PBEsol run on tetragonal Co2B (space group I4/mcm) finished: density of states within about 0.2 eV of the Fermi level = 1.053 states/eV per atom, spin polarisation near the Fermi level = -48.42 %, largest spin moment on one atom = 0.848 μB; vs lab value: ordered moment = 0.8 μB (tetragonal CuAl2-type, for Co)
LDA run on cubic Cu (space group Fm-3m), uniaxial [110] strain of +0.8% finished: density of states within about 0.2 eV of the Fermi level = 0.299 states/eV per atom, mean Fermi velocity = 10.86 10⁵ m/s
PBEsol run on HfTiGe2 (space group Pmma) finished: density of states within about 0.2 eV of the Fermi level = 0.484 states/eV per atom
PBE run on Fe3GeS4O (space group P-6m2), +2.4% biaxial strain in the (0001) plane, other dimensions held finished: density of states within about 0.2 eV of the Fermi level = 0.924 states/eV per atom, spin polarisation near the Fermi level = -62.00 %, largest spin moment on one atom = 3.408 μB, energy relative to the unstrained cell = 7.175 meV/atom, mean in-plane stress, positive in tension = 3.223 GPa
PW91 run on hexagonal FeS (space group P6_3/mmc) finished: density of states within about 0.2 eV of the Fermi level = 1.032 states/eV per atom, mean Fermi velocity = 2.706 10⁵ m/s
PBE run on Nb2ReMoS8, atomically thin sheet finished: density of states within about 0.2 eV of the Fermi level = 0.315 states/eV per atom
PBE run on B2 ZnAu (space group Pm-3m) finished: density of states within about 0.2 eV of the Fermi level = 0.238 states/eV per atom
LDA run on trigonal In4PSb3 (space group P3m1), ε_biax = +0.8% in the (0001) plane finished: density of states within about 0.2 eV of the Fermi level = 0.062 states/eV per atom
PBE run on hexagonal Ga2CO (space group P-6m2) finished: density of states within about 0.2 eV of the Fermi level = 0.098 states/eV per atom
r2SCAN+rVV10 run on rhombohedral ScVC2 (space group R-3m), ε_biax = +1.5% in the (0001) plane finished: density of states within about 0.2 eV of the Fermi level = 0.199 states/eV per atom, mean Fermi velocity = 4.300 10⁵ m/s
r²SCAN run on monoclinic Pt2Ni2SiGe3 (space group Pm) finished: density of states within about 0.2 eV of the Fermi level = 0.353 states/eV per atom
LDA run on monoclinic Zr2Ni2Ge3Si (space group Pm), under +1.8% shear between [100] and [010] finished: density of states within about 0.2 eV of the Fermi level = 0.313 states/eV per atom, energy relative to the unstrained cell = 0.689 meV/atom, shear stress = 0.826 GPa
PBE run on monoclinic SnSi3C2Ge2 (space group Pm), ε_biax = -0.8% in the (010) plane finished: density of states within about 0.2 eV of the Fermi level = 0.048 states/eV per atom
WC run on VSnS2Se2, atomically thin sheet finished: density of states within about 0.2 eV of the Fermi level = 0.438 states/eV per atom, spin polarisation near the Fermi level = 22.32 %
PBEsol run on cubic Pd2AgLi (space group Fm-3m), with the lattice vectors of Pd2AgCu (remark: doubtful) finished: density of states within about 0.2 eV of the Fermi level = 0.357 states/eV per atom
PBE run on CuAlPBr, sheet, +0.5% biaxial strain in its plane finished: density of states within about 0.2 eV of the Fermi level = 0.513 states/eV per atom, energy relative to the unstrained cell = 0.254 meV/atom, mean in-plane stress, positive in tension = 0.321 N/m
LDA run on tetragonal AgCuS (space group P4/nmm), pressurized to 8 GPa (remark: doubtful) finished: density of states within about 0.2 eV of the Fermi level = 0.075 states/eV per atom
r²SCAN run on Ta2WGe6 (space group C222), on the lattice of V2WGe6 finished: density of states within about 0.2 eV of the Fermi level = 0.256 states/eV per atom
r²SCAN run on orthorhombic RuNiCuAl3 (space group Amm2) finished: density of states within about 0.2 eV of the Fermi level = 0.391 states/eV per atom
LDA run on cubic TiNi4Al (space group F-43m) finished: density of states within about 0.2 eV of the Fermi level = 0.875 states/eV per atom
optB86b-vdW run on tetragonal PbVGe2 (space group P4/mmm) finished: density of states within about 0.2 eV of the Fermi level = 0.547 states/eV per atom, mean Fermi velocity = 4.300 10⁵ m/s, spin polarisation near the Fermi level = 3.50 %, largest spin moment on one atom = 1.549 μB
PBE run on NiAs-type CrSb, pressurized to 10 GPa finished: density of states within about 0.2 eV of the Fermi level = 0.562 states/eV per atom, spin polarisation near the Fermi level = 19.13 %, largest spin moment on one atom = 2.237 μB; vs lab value: CrSb (P63/mmc): ordered moment = 3.2 μB (for Cr, give or take 0.4, at 25 K, by polarised neutron diffraction, on a single crystal)
PBE run on HfTaSe4, atomically thin sheet, in-plane strain: -1.5%, biaxial finished: density of states within about 0.2 eV of the Fermi level = 0.360 states/eV per atom, energy relative to the unstrained cell = 4.906 meV/atom, mean in-plane stress, positive in tension = -1.452 N/m
LDA (VWN) run on rhombohedral CoAl (space group R-3m), ε_biax = +1% in the (0001) plane finished: density of states within about 0.2 eV of the Fermi level = 0.961 states/eV per atom, mean Fermi velocity = 3.373 10⁵ m/s, spin polarisation near the Fermi level = -11.58 %, largest spin moment on one atom = 0.490 μB
PBE run on SnSi4C3Ge2 (space group P3m1) finished: density of states within about 0.2 eV of the Fermi level = 0.143 states/eV per atom
LDA run on trigonal NiPd (space group P-3m1) finished: density of states within about 0.2 eV of the Fermi level = 1.673 states/eV per atom, spin polarisation near the Fermi level = -52.84 %, largest spin moment on one atom = 0.707 μB
r²SCAN run on tetragonal CdAlS2F (space group P4/mmm), with the lattice vectors of PbAlS2F finished: density of states within about 0.2 eV of the Fermi level = 0.119 states/eV per atom
PBE+D3(BJ) run on orthorhombic TiPd4AlI2 (space group Imm2), ε_biax = +1.2% in the (001) plane finished: density of states within about 0.2 eV of the Fermi level = 0.689 states/eV per atom, energy relative to the unstrained cell = 1.240 meV/atom, mean in-plane stress, positive in tension = 0.947 GPa
PBE+D3(BJ) run on NbWS2Te2 (space group P3m1), +3% uniaxial strain along [11-20] finished: density of states within about 0.2 eV of the Fermi level = 0.641 states/eV per atom, energy relative to the unstrained cell = 7.412 meV/atom, uniaxial stress, positive in tension = 3.871 GPa
WC run on trigonal TiTaNbN3 (space group P3m1) finished: density of states within about 0.2 eV of the Fermi level = 0.417 states/eV per atom
PBE+U run on tetragonal CaCuO2 (space group P4/mmm), with the lattice vectors of CaFeO2 finished: density of states within about 0.2 eV of the Fermi level = 0.162 states/eV per atom, mean Fermi velocity = 7.171 10⁵ m/s
PBEsol run on tetragonal LaAuAl3 (space group I4mm), pressurized to 1.5 GPa finished: density of states within about 0.2 eV of the Fermi level = 0.251 states/eV per atom